Computed values

## LiTl₂TiCl₆, film, in (101̄0) orientation,, with a thickness of about 12 Å, orientation given in the ordered crystal's own axes
GGA-PBEsol results
total magnetic moment per atom: 0.10 μB per atom

## tavorite LiFeSO₄F, Te replacing S, 1/4 substitution
r²SCAN results
remark: doubtful: the moment doesn't fit the electron count, so bands are partly filled on this k-mesh
total spin magnetic moment of the cell: 0.929 Bohr magnetons
max. atomic spin moment ms: 3.789 Bohr magnetons

## SbAsP₆ (space group R3, rhombohedral)
GGA-PBEsol results
computed band gap Eg: 0.57 eV

## Lu₂PbCl₂ (space group R3̄m, rhombohedral), 2D form, 3L
rVV10 results
workfunction: 3.51 eV

## Zr3NbC2N2 (space group P-6m2), (11-20) surface, 4.8 Å film
GGA-PBEsol results
mean density of states in a window of roughly ±0.2 eV centred on EF: 0.682 states/eV per atom

## SrCoZnP (space group P4/nmm), (101) surface, 3.5 Å film
GGA-PBEsol results
γ_surf: 1.05 J/m²

## La₂Ru₃RhGe₄ (space group P4̄m2, tetragonal), neutral La monovacancy, 30-atom simulation cell
GGA-PBEsol results
mean density of states in a window of roughly ±0.4 eV centred on EF: 0.513 states/eV per atom

## (110) MgLa₂Y surface (space group P4mm, tetragonal), 10.4-Å-thick slab
HISS results
computed band gap Eg: 0.00 eV

## La₂ScRh₄Ge₃ (space group C222, orthorhombic), Zn replacing Ge (5-fold site), 1/9 substitution
GGA-PBEsol results
ΔE_sub: 1.42 eV

## InGaAs2 (space group P4/mmm)
LDA results
mean density of states in a window of roughly ±0.4 eV centred on EF: 0.494 states/eV per atom
mixing energy relative to InAs and GaAs in the Fm3̄m structure: 39.92 meV/atom
Voigt–Reuss–Hill shear modulus: 32.22 GPa
VRH Young's modulus: 84.86 GPa
Poisson's ratio νH in the Hill approximation: 0.317
polycrystalline longitudinal sound velocity: 4.226 km/s

## Cu₄SiGe (space group Imma, orthorhombic)
GGA-PBEsol results
computed band gap Eg: 0.00 eV

## TlMnSbI6 (space group P312), neutral Li interstitial, 27-atom cell
SOGGA results
total spin magnetic moment of the cell: 14 Bohr magnetons
max. atomic spin moment ms: 4.312 Bohr magnetons

## (110) WCr₃ surface (space group Fm3̄m, cubic), 4.1-Å-thick slab
HSE results
workfunction: 4.76 eV

## AuCu (space group Pm-3m), Zr substituting for Au, 1 in 16
BEEF-vdW results
mean density of states in a window of roughly ±0.4 eV centred on EF: 0.323 states/eV per atom

## BaPdO3 (space group C2/m), (100) surface, 14.6 Å film
r2SCAN+rVV10 results
γ_surf: 0.68 J/m²

## NbVCu₂Ge₄ (space group P4mm, tetragonal), neutral Cu monovacancy, 32-atom simulation cell
r²SCAN results
mean density of states in a window of roughly ±0.4 eV centred on EF: 0.283 states/eV per atom

## β-indium monoselenide, Si replacing In, 1/16 substitution
HSE06+D3(BJ) results
remark: doubtful
computed largest energy gap near the Fermi level: 0.794 eV
expt.: InSe (P63/mmc): band gap 1.34 eV (as the energy of the lowest free exciton, at 17 K, by optical absorption, on a single crystal)

## Ga₂NP (space group Cm, monoclinic)
GGA-PBEsol results
volume per atom: 15.4 Å³/atom

## (101̄0) Zr₂Pd₄ZnAl surface (space group P3̄m1, trigonal), 3.7-Å-thick slab
HSE results
computed band gap Eg: 0.00 eV

## Ti₃Ta₂NbRu₆ (space group I4/mmm, tetragonal), neutral Ru monovacancy (next to 2 Nb, 2 Ta and 4 Ti), relative to the pure elements, supercell of 24 atoms
r2SCAN-L results
remark: doubtful: it includes the strain energy of another functional's geometry
E_f: 1.50 eV

## SrHOI (space group Pnma)
HSE results
unit-cell parameter a: 7.763 Å
length of lattice vector b: 4.252 Å
unit cell dimension c: 10.97 Å
mass density: 4.248 g/cm³
average distance from each atom to its closest neighbor: 1.861 Å
closest atom–atom distance: 0.962 Å
expt.: a = 7.729 Å (synchrotron X-ray powder diffraction, on the paper's own axes)

## ditungsten boride (space group I4/mcm, tetragonal)
MVS results
mean density of states in a window of roughly ±0.4 eV centred on EF: 0.468 states/eV per atom

## Ta₂CuAl₅ (space group P4/mmm, tetragonal), neutral Al monovacancy (next to 6 Al, 2 Cu and 4 Ta), relative to the pure elements, supercell of 32 atoms
r2SCAN+SOC results
remark: doubtful: it includes the strain energy of another functional's geometry
E_f: 3.00 eV

## Hf2NbSnS8 (space group P2/m), P substituting for S (next to 1 Hf and 2 Sn), 1 in 16
r2SCAN+D3(BJ) results
mean density of states in a window of roughly ±0.4 eV centred on EF: 0.191 states/eV per atom

## Nb₂Si₃C₅ (space group P3m1, trigonal), neutral C monovacancy (site 2 of 5), 40-atom simulation cell
r2SCAN+rVV10 results
mean density of states in a window of roughly ±0.4 eV centred on EF: 0.342 states/eV per atom

## Y6As3TeS2 (space group C2/m), neutral As vacancy (site 2 of 2), 36-atom cell, from the pure elements
r²SCAN results
E_f: 4.30 eV

## MgCrGaS₄ (space group Imma, orthorhombic), Sb replacing S (next to 1 Cr, 2 Ga and 1 Mg), 1/16 substitution
HSE results
computed ε(lowest unoccupied) − ε(highest occupied): 0.000 eV
total spin magnetic moment of the cell: 11 Bohr magnetons
max. atomic spin moment ms: 3.114 Bohr magnetons

## Au₃Ag₁₂In (space group P4/mmm, tetragonal)
r2SCAN+rVV10 results
mean density of states in a window of roughly ±0.4 eV centred on EF: 0.266 states/eV per atom

## Pd₅Au₂Ag (space group Pbam, orthorhombic), neutral Pd monovacancy (site 2 of 3), relative to the pure elements, supercell of 32 atoms
WC results
remark: doubtful: it includes the strain energy of another functional's geometry
E_f: 1.52 eV

## NaMg2AlS4 (space group I-42m), neutral Na vacancy, 64-atom cell
HISS results
computed largest energy gap near the Fermi level: 4.337 eV
total spin magnetic moment of the cell: 1 Bohr magnetons
max. atomic spin moment ms: 0.155 Bohr magnetons

## CdZn₄S₄Se (space group I4̄m2, tetragonal)
MS-B86bl results
hole effective mass (harmonic mean over directions): 0.378 m_0

## La₆CN₂O₃ (space group C2/m, monoclinic)
MACE-MPA-0 (machine-learned potential) results
E_form: -2.05 eV per atom